First-principles data

orthorhombic tridymite (SiO2) [C222_1], (110) surface plane, 13.2 Å film; HSE06@PBE; valence band maximum below the vacuum level: 7.9 eV; vs measured: SiO2 (amorphous): ionisation energy = 9.4 eV
ordered Hf0.5Ti0.5Si [P2_1/m], (010) surface plane, 9.2 Å film; PBEsol; work function φ: 3.8 eV
intermetallic FeCo4 [I4/mmm], (110) surface plane, 7.1 Å film; PBE; D(E) averaged from about 0.2 eV below to about 0.2 eV above EF: 1.155 states/eV per atom; spin polarization near EF: -72.62 %; maximum site-projected spin moment: 2.901 μB
tin lead selenide Sn3PbSe4 [Pm-3m]; PET-OMAD-S (machine-learned potential); elastic-constant Debye temperature TD: 199.2 K
BN [Fmm2], sheet, 2 layers; HSE06@PBE; valence band maximum below the vacuum level: 6.6 eV
AgGaO2 [P3m1], (11-20) surface, 4.6 Å film; LDA; ⟨dNN⟩: 1.899 angstrom; separation of the film's two opposite outermost atomic planes: 3.932 angstrom; minimum distance between any two atoms: 1.762 angstrom
ordered Ga0.5Al0.5As [P3m1], zinc incorporated on the gallium sublattice (site 3 of 3), 1 in 9; PBE (remark: doubtful: it includes the strain energy of another functional's geometry); energy of substitution: 0.8 eV
ordered ZnTe0.5Se0.5 [Pmc2_1]; Stillinger-Weber (force field); elastic-constant Debye temperature TD: 272.4 K
zinc-blende GaP, (110) surface plane, 5.8 Å film; HSE06@PBE; valence band maximum below the vacuum level: 5.8 eV; vs measured: ionisation energy = 6.01 eV ((110) face)
MgAl2 [P-3m1], neutral Mg vacancy, 24-atom cell; LDA; D(E) averaged from about 0.4 eV below to about 0.4 eV above EF: 0.427 states/eV per atom
indium aluminum oxide InAlO3 [P6_3/mmc]; PBEsol; length of lattice vector a: 3.258 angstrom; cell length c: 11.91 angstrom; crystal density: 5.758 g/cm3; ⟨dNN⟩: 1.943 angstrom; minimum distance between any two atoms: 1.881 angstrom
ZnHgSTe [R3m]; MACE-MPA-0 (machine-learned potential); ΔHf: -0.4 eV/atom
intermetallic NiAuSn8 [C222], (010) surface plane, 5.7 Å film; PBEsol (remark: doubtful: it includes the strain energy of another functional's geometry); E_surf: 0.5 J/m^2
lutetium nickel arsenide LuNi4As2 [P4_2/mnm], (001) surface plane, 9.3 Å film; PBE; D(E) averaged from about 0.2 eV below to about 0.2 eV above EF: 0.787 states/eV per atom
intermetallic VMoNi4 [C2/m]; revPBE; ΔHf: -0.2 eV/atom
Hf3P2Se2S [Amm2]; PET-OMat-S (machine-learned potential) (remark: doubtful: the cell and its end members may not have kept one structure); Hf3P2S3–Hf3P2Se3 mixing energy (P-62m endmembers as reference): -0.143 meV/atom